YCu2GeAs [I4mm] by HSE06 => electronic density of states near the Fermi level (within about 0.2 eV) 0.373 states/eV per atom
InNbO4 [C2/m] by r2SCAN => volumetric mass density 5.252 g cm⁻³, average distance from each atom to its closest neighbor 1.942 Å, length of lattice vector a 13.27 Å, b lattice parameter 3.891 Å, c lattice constant 6.973 Å, conventional unit cell angle β 107.3 °
WP2 [C2/m, No. 12], -1.5% isotropic strain within the (100) plane by r2SCAN => length of lattice vector a 8.505 Å, b lattice parameter 3.142 Å, c lattice constant 7.363 Å, volumetric mass density 9.454 g cm⁻³, average distance from each atom to its closest neighbor 2.376 Å, minimum first-shell coordination distance d_min of P 2.187 Å [lab value: WP2 (alpha, monoclinic OsGe2-type, C2/m): a = 8.49, b = 3.162, c = 7.456 Å (single crystal, single-crystal X-ray diffraction, on the paper's own axes); unstrained WP2 (α, C2/m): density 9.3 g/cm³]
Ga7As4Sb3 [R3m], at 8 GPa by MACE-MPA-0 (machine-learned potential) => min. optical phonon freq. at Γ (imag. as negative) 26.85 cm-1
La3Cd2 [I4/mmm, No. 139] by r2SCAN+SOC => formation energy per atom -0.29 eV atom⁻¹
HfV3C2N2 [Pmmm, No. 47] by PET-MAD-S 1.6 (machine-learned potential) => bulk modulus B0 253 GPa
SnTe [Pnma, No. 62] by r2SCAN+rVV10 => computed direct band gap 0.758 eV [lab value: SnTe (Fm-3m): band gap 0.2 eV]
TaNbCTe2 [C2/m, No. 12] by r2SCAN (remark: doubtful: it includes the strain energy of another functional's geometry) => formation energy per atom -0.58 eV atom⁻¹
Na2TlPSe4 [I-42m, No. 121], at a pressure of 2 GPa by r2SCAN => computed direct band gap 2.228 eV
CoAlRuCu [I4/mmm] by HSE06 => net spin moment 0.71 μ_B/atom
NbAsP [P4/nmm], on the lattice of HfAsP by r2SCAN => electron-phonon resistivity at 300 K 56.1 μΩ-cm
La3AlS6 [P3m1, No. 156] by r2SCAN (remark: without LO-TO splitting) => highest-frequency Γ mode without LO–TO splitting 367 cm-1